With DFT (LDA), we obtain for NbWMo (P3m1) a density of electronic states g(E) within roughly 0.2 eV on either side of the Fermi level of 0.491 states/eV per atom and an average band velocity magnitude at E_F of 7.878 10⁵ m/s. Calculations on Cd2Zn2SeTe3 (R3m) with DFT-PBEsol yield a stiffness matrix element C13 of 31.06 GPa, a stiffness matrix element C33 of 84.44 GPa, a stiffness matrix element C44 of 15.98 GPa, a ν_VRH of 0.328, a speed of sound (longitudinal, polycrystalline) of 3.550 km/s and a shear sound speed (polycrystalline) of 1.797 km/s. Calculations on Ga2Al3O8 (C2/m) (+1% biaxial strain in the (010) plane) with DFT (LDA) yield a theoretical band gap of 0.0 eV. With DFT-PBEsol, we obtain for SrCa3S4 (Cmmm) a wavenumber of the lowest-lying optical phonon at the Brillouin zone centre (negative if imaginary) of 105.9 cm-1, an average high-frequency dielectric constant of 5.128 and a directionally averaged long-wavelength refractive index of 2.264. Calculations on CrB4 (Immm) with DFT-r2SCAN yield a heat of formation of -0.3 eV per atom. Calculations on Al2AsSb (P3m1) with MACE-MPA-0 (machine-learned potential) yield an atomic volume of 26 Å³ per atom. With DFT-PBEsol, we obtain for ZrVNb2N4 (Pmm2) an atomic volume of 10 Å³ per atom. Calculations on CsTaOBr4 (C2) with DFT-r2SCAN yield a maximum phonon frequency at Γ (simulation cell) of 619.5 cm-1. With GFN1-xTB (tight binding), we obtain for AlP (P-6m2) an energy difference ΔE with respect to the zincblende phase of 330.5 meV per atom. With DFT-PBEsol, we obtain for NbRuZn (P63/mmc) a heat of formation of 0.1 eV per atom. Calculations on AlB2-type ZrB2 (P6/mmm) (+6.75% shear strain between [11-20] and [1-100]) with DFT-r2SCAN (remark: without LO-TO splitting) yield an ω_max(Γ) of 866 cm-1. Experiment gives Zn0.5Mn0.5Se (alloy, wurtzite, P63mc) a density of 4.7869 g/cm³ (X-ray density, X-ray diffraction). Calculations on MnZnSe2 (R-3m) with DFT-PBEsol (remark: not the ground state) yield a volumetric mass density of 6.219 g/cm³, a mean nearest-neighbour (NN) spacing of 2.647 Å, a lattice parameter a of 3.731 Å, a c lattice constant of 18.49 Å and a mean bond length between the Zn site and its 12 nearest neighbours of 3.188 Å. Calculations on BaPd2P2 (P4/mmm) with DFT-HSE06 yield an atomic volume of 21 Å³ per atom. Calculations on Hf5TiS6 (P-62m) with SCAN yield a theoretical band gap of 0.0 eV. With PET-OMAD-S (machine-learned potential), we obtain for Zn2Hg2SSe2Te (Pmm2) a shear sound speed (polycrystalline) of 1.690 km/s and a Debye temperature Θ_D from the average sound velocity of 191.2 K. Calculations on GaAl3P2Sb2 (P-4m2) with r2SCAN+D4+SOC yield a theoretical band gap of 0.9 eV. Experimentally, SiO2 (P3221) at ambient pressure has a volume of 12.56 Å³/atom (298 K, diffraction). With BKS (force field), we obtain for pyrite-type SiO2 (at 3 GPa) an atomic volume of 7 Å³ per atom. Calculations on InB4AsSb4 (R3m) with BEEF-vdW yield a theoretical band gap of 0.0 eV. With HSE12, we obtain for ZnPt2Si2 (C2/m) an atomic volume of 16 Å³ per atom. Experimentally, unstrained CaO (rock-salt, Fm-3m) has a band gap of 7.09 eV. Calculations on rock-salt CaO (Fm-3m) (+3.6% shear strain between [110] and [001]) with r2SCAN-L yield a theoretical band gap of 3.8 eV. Calculations on InGa3N4 (P-4m2) (+2.25% uniaxial strain along [100]) with PET-OMat-S+D3(BJ) (machine-learned potential) yield an atomic volume of 13 Å³ per atom. Calculations on LiBaN (P42/mmc) (on the lattice of LiSrN) with DFT-PBEsol yield a density of electronic states g(E) within roughly 0.2 eV on either side of the Fermi level of 0.107 states/eV per atom. Calculations on Hg4S2SeTe (Cm) with DFT-PBEsol (remark: without LO-TO splitting) yield an ω_max(Γ) of 253 cm-1. Calculations on ZrTi4HfN6 (P3m1) with optB88-vdW yield a density of electronic states g(E) within roughly 0.4 eV on either side of the Fermi level of 0.403 states/eV per atom.